Calculated properties

K3LiCuSiAs3 in P21/m, (120) surface by r²SCAN+rVV10 → surface energy γ 0.5 J m⁻²
hexagonal MgAu2Ga in No. 194 by r2SCAN → atomic volume 18 Å^3/atom; vs observed: volume = 17.91 Å³/atom (297 K, diffraction)